Simulation summary

| crystal | case | method | remark | ω_max(Γ) [cm⁻¹] | expt. |
|---|---|---|---|---|---|
| NiAs-type barium monoxide | -1.2% axial strain in the [1-100] direction | PET-OMat-S (machine-learned potential) | without LO-TO splitting | 412 | unstrained BaO (Fm-3m): highest zone-centre phonon = 146 cm⁻¹ (infrared TO mode) |